4H-gallium(II) selenide, uniaxial strain ∥ [1$\bar{1}$00]: -1% by r²SCAN0 → theoretical band gap 2.71 eV; vs measured: GaSe (P63mc): band gap 3.5 eV (film, 1 layer, 77 K, scanning tunnelling spectroscopy)
CuCoS$_2$ [P2$_1$/m, #11] by N12 → theoretical band gap 0.31 eV